HSE06 gives trigonal calcium copper arsenide CaCu$_2$As$_2$(11$\bar{2}$0) surface [P$\bar{3}$m1, #164] (8.0 Å thick film) a computed bandgap of 0.0 eV.
HSE06 predicts that monoclinic Bi$_2$Sr$_2$O$_4$BrCl [Pm, #6] has a computed bandgap of 4.7 eV.
HISS gives the (010) face of UNa₂S₃ [C2/m] (film 5.9 angstroms in thickness) a computed bandgap of 2.7 eV.
HISS gives trigonal Ca-Mg-Y compound Ca$_3$Mg$_4$Y$_2$(10$\bar{1}$0) surface [P$\bar{3}$m1, #164] (9.5 Å thick film) a computed bandgap of 0.0 eV.
HSE06 predicts that the (100) surface of Sr4BiTe2Br [I4/mmm] (6.6 Å film) has a computed bandgap of 2.0 eV.
HISS+SOC gives the (10-10) surface of InBiSe2 [R-3m] (8.5 Å film) a computed bandgap of 0.0 eV.
HSE06 predicts that hexagonal Zr-V-Co compound Zr$_2$VCo$_3$ [P6$_3$/mmc, #194] has a computed bandgap of 0.0 eV.
HISS predicts that rhombohedral Mo-Al compound MoAl$_5$ [R32, #155] has a computed bandgap of 0.0 eV.
HISS gives rhombohedral Pt$_6$Ba$_2$SiAs(11$\bar{2}$0) surface [R$\bar{3}$m, #166] (6.7 Å thick film) a computed bandgap of 0.0 eV.
HSE06 gives hexagonal La-Ru-In compound LaRuIn [P$\bar{6}$2m, #189] a computed bandgap of 0.0 eV.
r2SCAN predicts that rhombohedral chromium aluminum carbide Cr$_2$AlC [R3m, #160] has a computed bandgap of 0.0 eV. Experimentally, Cr2AlC (P63/mmc) has a band gap of 0 eV (a metal, no gap).
HSE12s gives rhombohedral La-Y-Al compound LaY$_4$Al$_2$(11$\bar{2}$0) surface [R$\bar{3}$m, #166] (8.0 Å thick film) a computed bandgap of 0.0 eV.
HSEsol predicts that the (11-20) surface of NaLiBe2P2 [P-3m1] (7.3 Å film) has a computed bandgap of 2.1 eV.
HSE06 gives trigonal AlIn$_2$NAs$_2$(11$\bar{2}$0) surface [P3m1, #156] (5.9 Å thick film) a computed bandgap of 1.1 eV.
BEEF-vdW predicts that tetragonal magnesium lanthanum iridium germanide MgLaIrGe$_2$(100) surface [I$\bar{4}$m2, #119] (6.2 Å thick film) has a computed bandgap of 0.0 eV.
HSE06 predicts that tetragonal Ta-Ir compound Ta$_8$Ir(110) surface [I4/mmm, #139] (20.5 Å thick film) has a computed bandgap of 0.0 eV.
rev-vdW-DF2 gives tetragonal Sc-Zr-Ru-Ga compound ScZrRuGa [P4mm, #99] a computed bandgap of 0.0 eV.
PBE0 predicts that trigonal GaAl$_2$In$_3$As$_3$Sb$_3$ [P31m, #157] has a computed bandgap of 1.3 eV.
PBEsol gives tetragonal V-Pd-Cu compound VPd$_2$Cu [P4/mmm, #123] a computed bandgap of 0.0 eV.
HSE06 predicts that tetragonal La-Au compound LaAu$_4$(001) surface [I4/mmm, #139] (9.7 Å thick film) has a computed bandgap of 0.0 eV.
HSE06 gives orthorhombic zirconium nickel boride ZrNiB$_4$(110) surface [Cmmm, #65] (11.2 Å thick film) a computed bandgap of 0.0 eV.
HSE12s predicts that hexagonal Rh-Zn-Ga compound RhZn$_2$Ga(0001) surface [P6$_3$/mmc, #194] (7.9 Å thick film) has a computed bandgap of 0.0 eV.
HSE06 predicts that trigonal Co-Ni-Cu compound CoNi$_4$Cu$_3$(11$\bar{2}$0) surface [P3m1, #156] (6.2 Å thick film) has a computed bandgap of 0.0 eV.
PBEsol predicts that tetragonal Sr-Ca-Zn compound SrCa$_2$Zn$_2$(100) surface [I4/mmm, #139] (9.8 Å thick film) has a computed bandgap of 0.0 eV.
HISS gives hexagonal Zr$_2$N$_2$Te(11$\bar{2}$0) surface [P6$_3$/mmc, #194] (3.7 Å thick film) a computed bandgap of 1.9 eV.
HSE06 gives rhombohedral Au-Cu compound Au$_6$Cu$_7$ [R$\bar{3}$m, #166] a computed bandgap of 0.0 eV.
r2SCAN gives monoclinic HgAg$_2$GeSSe$_3$ [Cm, #8] a computed bandgap of 0.2 eV.
HSE06 predicts that the (11-20) surface of CaZrP2 [R3m] (5.7 Å film) has a computed bandgap of 0.5 eV.
PBEsol+D3(BJ) gives triclinic Ba$_4$SiBr$_4$ [P$\bar{1}$, #2] a computed bandgap of 0.4 eV.
r2SCAN+rVV10 predicts that hexagonal Ni-Sn compound NiSn$_3$(0001) surface [P6$_3$/m, #176] (7.9 Å thick film) has a computed bandgap of 0.0 eV.
HSE12 predicts that a (010) film of Hf3Pd2NiGaAl2 (about 12 Å thick ({10-10} on the underlying hexagonal axes), with Cu for the outermost Pd) has a computed bandgap of 0.0 eV.
r2SCAN gives monoclinic Sc$_2$C$_3$N$_6$ [C2/m, #12] a computed bandgap of 2.1 eV.